Simulation summary

[SevenNet-0 (machine-learned potential)] NbO (Pm-3m): volume per atom = 13 A^3/atom [lab value: volume 12.44 Å³/atom (diffraction)]